Calculated properties

We ran QSGW with the vertex on wolframite InTaO4 (on the r2SCAN structure) and found that its calculated bandgap energy is 6.52 eV.

We ran HSE06+D3 on spinel CdIn2O4 and found that its calculated bandgap energy is 2.65 eV.

When KYbSiS4 in P2_1 (on the r2SCAN structure) is calculated with DFT-HSE06, the calculated bandgap energy is 2.00 eV. Measurements on KYbSiS4 (monoclinic) find a band gap of 2.34 eV (single crystal).

When CrBr3 in R-3 is calculated with PBE0, the calculated bandgap energy is 3.89 eV. When it is measured, the optical gap is 1.48 eV (1.6 K, photoluminescence).